At the MACE-MPA-0 (machine-learned potential) level, Cu2H2OS (space group Pm) (remark: without LO-TO splitting) shows a highest optical phonon frequency at Γ of 3471 cm⁻¹.
At the PBE+D3(BJ) level, S (space group P3121) (at 1.5 GPa) (remark: without LO-TO splitting) shows a highest optical phonon frequency at Γ of 443 cm⁻¹. Experiment gives S (orthorhombic S8, Fddd) at ambient pressure a highest zone-centre phonon of 470 cm⁻¹ (powder, Raman).
At the MACE-MPA-0 (machine-learned potential) level, YNbO4 (space group Cmmm) (remark: without LO-TO splitting) shows a highest optical phonon frequency at Γ of 742 cm⁻¹. Experimentally, YNbO4 (M fergusonite (monoclinic), C2/c) has a highest zone-centre phonon of 815 cm⁻¹ (powder, Raman-active modes only, Raman spectroscopy).
At the SevenNet-0 (machine-learned potential) level, Cr2Ti2C3Si (space group P3m1) (remark: without LO-TO splitting) shows a highest optical phonon frequency at Γ of 685 cm⁻¹.
According to PBEsol, MgAlPO5 (space group P21/c) (remark: without LO-TO splitting) has a highest optical phonon frequency at Γ of 1155 cm⁻¹.
According to PBEsol, ordered In0.5Ga0.5N (space group P3m1) (-1% isotropic strain within the (0001) plane) (remark: without LO-TO splitting) has a highest optical phonon frequency at Γ of 656 cm⁻¹.
According to PET-OMAD-S (machine-learned potential), ScGa2AlN4 (space group Pm) (remark: without LO-TO splitting) has a highest optical phonon frequency at Γ of 698 cm⁻¹.
At the PBEsol level, CsCl-type RuAl (+2% [111] uniaxial strain) (remark: without LO-TO splitting) shows a highest optical phonon frequency at Γ of 327 cm⁻¹.